First-principles data

HSE12 run on Mn2SrBa2O8 (R-3m), biaxial ε_∥ = +1.5%, (0001) plane finished: max. atomic spin moment m_s = 1.667 Bohr magnetons, elastic strain energy = 2.734 meV/atom, mean in-plane stress (negative in compression) = 1.901 GPa
Hartree-Fock run on α-O (C2/m), at 1.5 GPa finished: max. atomic spin moment m_s = 0.732 Bohr magnetons
HISS run on NiCuGe3O8 (Cm), biaxial ε_∥ = -1.5%, (100) plane finished: max. atomic spin moment m_s = 1.757 Bohr magnetons, elastic strain energy = 7.147 meV/atom, mean in-plane stress (negative in compression) = -7.681 GPa
HSE06 run on CrLiO2 (P2/c) finished: max. atomic spin moment m_s = 2.543 Bohr magnetons; vs expt.: CrLiO2 (R-3m): ordered moment = 2.68 μB (for Cr, neutron diffraction)
PBEsol run on TbSCl (P4/nmm) finished: max. atomic spin moment m_s = 5.771 Bohr magnetons
LDA run on MnRb2I4 (I4/mmm) finished: max. atomic spin moment m_s = 4.134 Bohr magnetons
optB88-vdW+U+SOC run on MnTe (Cmc21) finished: max. atomic spin moment m_s = 4.487 Bohr magnetons, highest atom-resolved orbital moment m_L in absolute value = 0.018 Bohr magnetons; vs expt.: MnTe (NiAs type, P63/mmc): ordered moment = 5 μB (for Mn)
mBJ run on AuMoFr2I6 (Fm-3m) finished: max. atomic spin moment m_s = 2.571 Bohr magnetons